Simulation summary

KMnVF6 (P312) (-1% biaxial strain in the (0001) plane) was studied in r²SCAN, where its net magnetic moment equals 0.8 μB/atom.

Within PET-OMAD-S (machine-learned potential), Pt2Pb5 (R-3m) is found to have a lowest optical phonon at the zone centre (negative if imaginary) of 33.15 cm⁻¹.

Within r²SCAN-L, TiAlN2 (Pmmn) (remark: doubtful: it includes the strain energy of another functional's geometry) is found to have an energy relative to the P3m1 order of -113.6 meV/atom.

Within r²SCAN, Zr6C (P-31m) is found to have an elastic constant C33 of 183.8 GPa, an elastic constant C44 of 49.84 GPa, a Poisson's ratio (Hill average) of 0.274, a longitudinal speed of sound in a polycrystal of 5.345 km/s, a transverse speed of sound in a polycrystal of 2.983 km/s and an elastic Debye temperature of 356.9 K.

C5H10CdN4O4S2 (P2_12_12_1) (at 2 GPa) was studied in rVV10, where its lowest optical phonon at the zone centre (negative if imaginary) equals 39.18 cm⁻¹.

Within SevenNet-0 (machine-learned potential), Ti6Al2O (Fm-3m) is found to have a lowest optical phonon at the zone centre (negative if imaginary) of 49.78 cm⁻¹.

Within GGA-PBEsol, CaReF6 (R-3) (-0.8% uniaxial strain along [0001]) is found to have a largest spin moment on one atom of 2.348 μB and a median energy of the optical transitions of 10.73 eV.

HfV2N2 (Immm) was studied in r²SCAN, where its density of states within about 0.2 eV of the Fermi level equals 0.598 states/eV per atom, its shear modulus (Hill average) equals 129.3 GPa, its Young's modulus (Hill average) equals 329.2 GPa, its Poisson's ratio (Hill average) equals 0.273, its longitudinal speed of sound in a polycrystal equals 6.819 km/s and its transverse speed of sound in a polycrystal equals 3.812 km/s.

CsRb2Ag3As2 (R-3m) (-4.5% biaxial strain in the (0001) plane) was studied in r²SCAN, where its volume equals 29 Å³/atom.

Within BLYP, La5Lu3Sb8 (R-3m) (remark: doubtful: it includes the strain energy of another functional's geometry) is found to have a formation energy of -1.2 eV/atom.

Mg3LaZr2 (P4/mmm) was studied in SevenNet-l3i5 (machine-learned potential), where its elastic constant C44 equals 29.66 GPa, its Poisson's ratio (Hill average) equals 0.365, its longitudinal speed of sound in a polycrystal equals 4.149 km/s, its transverse speed of sound in a polycrystal equals 1.915 km/s and its elastic Debye temperature equals 220.7 K.

CoAlGe (P4_2/mmc) was studied in r²SCAN, where its calculated band gap equals 0.0 eV.

PbSnMgTe3 (Imm2) (+3% biaxial strain in the (100) plane, other dimensions held) was studied in MACE-MPA-0 (machine-learned potential), where its energy relative to the unstrained cell equals 14.18 meV/atom and its mean in-plane stress, positive in tension equals 2.171 GPa.

Within LDA, Bi4Te2S (R-3m) (remark: without LO-TO splitting) is found to have a highest zone-center phonon frequency of 197 cm-1.

Within PET-OMat-S (machine-learned potential), beta-uranium disilicide (+2% biaxial strain in the (10-10) plane) is found to have a volume of 18 Å³/atom. Measurements on unstrained USi2 (P6/mmm) find a volume of 20.08 Å³/atom (diffraction).

Within rVV10, C4H8N2O2Se (P-1) (at 1.5 GPa) is found to have a calculated smallest direct gap of 2.135 eV.

Within PBEsol+SOC, PuIn2 (Cmmm) (+2.25% biaxial strain in the (100) plane, other dimensions held) (remark: not the ground state) is found to have a net magnetic moment of 0.0 μB/atom.

MgZn4Se5 (I4/mmm) was studied in GGA-PBEsol, where its density of states within about 0.2 eV of the Fermi level equals 0.259 states/eV per atom.

Within MS-PBEl, PbHgTe2 (Amm2) (remark: doubtful) is found to have a mean Fermi velocity of 4.717 10⁵ m/s.

Mg2Sn5S5Se2 (R3m) (-0.8% biaxial strain in the (10-10) plane) was studied in MACE-MPA-0 (machine-learned potential), where its volume equals 24 Å³/atom.

ordered ZrSnS2.5Se1.5 (P3m1) (at 4 GPa) was studied in r²SCAN+D3(BJ), where its volume equals 22 Å³/atom.

Ti5Pb (Cmmm) was studied in PBEsol+DMFT, where its largest lasting moment of a d shell in the paramagnet equals 0.626 μB, its largest instantaneous moment of a d shell equals 1.751 μB and its mass enhancement of the quasiparticles equals 1.376.

Ti2BN (Cmcm) (+1.5% uniaxial strain along [010]) was studied in AM05, where its density of states within about 0.2 eV of the Fermi level equals 0.370 states/eV per atom.

SrS3 (strontium trisulfide) (Aea2) was studied in HSE06, where its volume equals 25 Å³/atom.